First-principles data

formula; space group; theory; remark; atomic volume [Å³/atom]; measured
Ru2Co3Rh; P3m1; PET-OMat-S (machine-learned potential); -; 12.6; -
NiCu4; C2/m; GGA-PBE; -; 11.6; -
cubic perovskite PZO; -; r²SCAN; -; 14.4; PbZrO3 (Pbam): volume 14.27 Å³/atom (100 K, diffraction)
SnSiO4; C2; GGA-PBE; -; 19.5; -
Mg3CdO4; Pm; MACE-MPA-0 (machine-learned potential); -; 13.2; -
hexagonal perovskite rubidium nickel chloride; -; PET-OMat-S (machine-learned potential); -; 25.7; volume 24.74 Å³/atom (diffraction)
Ca3SiO; Imma; GGA-PBEsol; -; 20.2; Ca3SiO (Pnma): volume 20.98 Å³/atom (diffraction)
TaNbC2; P4/mmm; AM05; -; 10.9; -
fluorite-type cobalt disilicide; -; RPBE; -; 13.0; volume 12.87 Å³/atom (diffraction)
HfPbSi4N8; P1; GFN1-xTB (tight binding); -; 12.1; -
CaSc2ZrO6; P21/c; GGA-PBEsol; -; 12.6; -
orthorhombic distrontium germanide; Pnma; MACE-MPA-0+D3(BJ) (machine-learned potential); -; 32.1; volume 33.67 Å³/atom (diffraction)
MnCo3; Pm-3m; vdW-DF-C09; doubtful; 10.0; -
InAlN2; P3m1; PET-MAD-S 1.6 (machine-learned potential); -; 12.9; -
Fe2CuPdN; P4/mmm; SevenNet-l3i5 (machine-learned potential); -; 11.5; -
wurtzite gallium antimonide; P63mc; GGA-PBEsol; -; 28.5; -
selenium (Se); Pbam; GGA-PBEsol; -; 22.1; Se (P21/c): volume 30.28 Å³/atom (diffraction)
Na3LiF4; Pm-3m; GGA-PBE; -; 12.0; -
TiMo2IrO8; P2/m; GGA-PBE; -; 11.2; -
eta-AuSn4; Ccce; GGA-PBEsol; -; 24.9; AuSn4 (Aea2): volume 24.84 Å³/atom (diffraction)
SnSiGe2O8; P-1; rigid-ion Morse (force field); -; 9.7; -
CoWP; Pnma; GGA-PBE; -; 12.2; -
NbWCN; P3m1; GGA-PBEsol; -; 10.5; -
BiSbMnFeO6; R3; PET-OMat-S (machine-learned potential); -; 13.0; -